Calculated properties

Crystal, Symmetry, Case, lab value, Method, Remark, Result
Ga7PAs4Sb2, R3m, -, -, HSE06, -, energy of formation -0.37 eV/atom
chalcopyrite ZnSnP2, I-42d, -, -, MGGAC, -, onset of strong absorption (10 per μm) 2.796 eV; reflectance at 589 nm 29.34 %; refractive index at 589 nm 3.362; extinction coefficient at 589 nm 0.080; refractive index at 193 nm 1.626; extinction coefficient at 193 nm 2.634
ordered Si0.4Ge0.6, R3m, external pressure of 1.5 GPa, -, PBEsol, -, volume 21.2 Å³/atom
AlTa3, P4/mmm, -, -, r²SCAN, doubtful, mean Fermi velocity 3.700 10⁵ m/s
NiO, R-3m, uniaxially strained by -0.75% along [1-100], "unstrained NiO (R-3m): band gap 4.0 eV (powder, O K-edge x-ray emission and absorption)", PBEsol, -, computed band gap 0.72 eV
Ir6WTa, P-6m2, biaxially strained by +2% in the (0001) plane, -, PBEsol, -, volume 14.9 Å³/atom
AlZn2AgTe4, I-42m, -, -, LDA, -, volume 28.6 Å³/atom
PtCo4Mo, F-43m, biaxially strained by +1% in the (001) plane, -, PBEsol, -, volume 11.7 Å³/atom
InCr6P, Pm-3, -, -, PBEsol, -, bulk modulus 208 GPa
CdSnTe2, R3m, -, -, PBEsol, -, volume 38.8 Å³/atom
BiBa2Br, R-3m, biaxially strained by -3% in the (0001) plane, -, PBEsol, -, "energy relative to the unstrained cell 9.183 meV/atom; mean in-plane stress, positive in tension -1.184 GPa"
NiIr3La2P4, P-4m2, under +1.2% shear between [110] and [001], -, r²SCAN, -, computed band gap 0.00 eV
Co5Mo, Cmmm, -, -, SevenNet-l3i5 (machine-learned potential), -, volume 11.4 Å³/atom
SnGeO3, Cmcm, -, -, r²SCAN, -, energy of formation -1.49 eV/atom
PbH3BCl5NSi, P2_1/m, -, -, r2SCAN+D3(BJ), -, energy of formation -0.70 eV/atom
Pt3Ag2IrMo2, Pmm2, same cell size and shape as Mo2IrCo2Pt3, -, PET-OMat-S (machine-learned potential), -, bulk modulus 348 GPa